{"formula": "wurtzite InAs", "sg": "#186", "xc": "GGA-PBEsol", "shear modulus (Hill average) [GPa]": 25.95, "Young's modulus (Hill average) [GPa]": 67.56, "elastic constant C11 [GPa]": 94.22, "elastic constant C12 [GPa]": 42.87, "elastic constant C13 [GPa]": 31.59, "elastic constant C33 [GPa]": 110.3, "lab value": "InAs (F-43m): shear modulus = 29.5 GPa (isotropic average of measured elastic constants), Young's modulus = 76 GPa (polycrystal)"}
{"formula": "Ni₂CuSn", "sg": "#221", "xc": "PET-OMat-S (machine-learned potential)", "shear modulus (Hill average) [GPa]": 24.50, "Young's modulus (Hill average) [GPa]": 69.51, "highest zone-centre vibration of the computed cell [cm⁻¹]": 236.2, "energy relative to the Fm-3m order [meV/atom]": 103.7, "Poisson's ratio (Hill average)": 0.418}
{"formula": "CdSc₂O₄", "sg": "#227", "xc": "GGA-PBEsol", "shear modulus (Hill average) [GPa]": 57.04, "Young's modulus (Hill average) [GPa]": 152.2, "elastic constant C11 [GPa]": 203.4, "elastic constant C12 [GPa]": 128.3, "elastic constant C44 [GPa]": 75.49}
{"formula": "CSi₂O₆", "sg": "#5", "xc": "MACE-MPA-0+D3(BJ) (machine-learned potential)", "shear modulus (Hill average) [GPa]": 69.46, "Young's modulus (Hill average) [GPa]": 167.4, "Poisson's ratio (Hill average)": 0.205, "longitudinal speed of sound in a polycrystal [km/s]": 8.036, "transverse speed of sound in a polycrystal [km/s]": 4.897, "elastic Debye temperature [K]": 736.4}
{"formula": "ordered Ga₀.₅Al₀.₅Sb", "sg": "#156", "xc": "MACE-MPA-0 (machine-learned potential)", "shear modulus (Hill average) [GPa]": 25.70, "Young's modulus (Hill average) [GPa]": 66.03, "elastic constant C11 [GPa]": 87.13, "elastic constant C12 [GPa]": 38.02, "elastic constant C13 [GPa]": 27.48, "elastic constant C33 [GPa]": 99.04}
{"formula": "Al2SnO5", "sg": "Pnma", "xc": "rigid-ion Morse (force field)", "shear modulus (Hill average) [GPa]": 68.04, "Young's modulus (Hill average) [GPa]": 176.2, "Poisson's ratio (Hill average)": 0.295, "longitudinal speed of sound in a polycrystal [km/s]": 7.119, "transverse speed of sound in a polycrystal [km/s]": 3.838, "elastic Debye temperature [K]": 567.5}
{"formula": "FePd3B4", "sg": "Pm", "xc": "PET-OMat-S (machine-learned potential)", "shear modulus (Hill average) [GPa]": 65.43, "Young's modulus (Hill average) [GPa]": 176.6}
{"formula": "MgSnPAs", "sg": "#160", "xc": "PET-MAD-S 1.6 (machine-learned potential)", "shear modulus (Hill average) [GPa]": 21.14, "Young's modulus (Hill average) [GPa]": 55.82, "elastic constant C11 [GPa]": 86.99, "elastic constant C12 [GPa]": 43.70, "elastic constant C13 [GPa]": 29.60, "elastic constant C33 [GPa]": 87.10}
{"formula": "ordered Si₀.₅Ge₀.₅", "sg": "#166", "xc": "GFN1-xTB (tight binding)", "shear modulus (Hill average) [GPa]": 39.75, "Young's modulus (Hill average) [GPa]": 102.0, "elastic constant C11 [GPa]": 136.4, "elastic constant C12 [GPa]": 53.48, "elastic constant C13 [GPa]": 44.99, "elastic constant C33 [GPa]": 143.5}
{"formula": "TaWGe2Si2", "sg": "Cm", "xc": "PET-OMAD-S (machine-learned potential)", "shear modulus (Hill average) [GPa]": 130.0, "Young's modulus (Hill average) [GPa]": 314.1}
{"formula": "GaAlO₃", "sg": "#160", "xc": "SevenNet-0 (machine-learned potential)", "shear modulus (Hill average) [GPa]": 83.24, "Young's modulus (Hill average) [GPa]": 217.5, "elastic constant C11 [GPa]": 298.4, "elastic constant C12 [GPa]": 177.6, "elastic constant C13 [GPa]": 101.6, "elastic constant C33 [GPa]": 331.0}
{"formula": "NbWTi₂O₈", "sg": "#44", "xc": "PET-MAD-S 1.6 (machine-learned potential)", "shear modulus (Hill average) [GPa]": 80.82, "Young's modulus (Hill average) [GPa]": 217.0}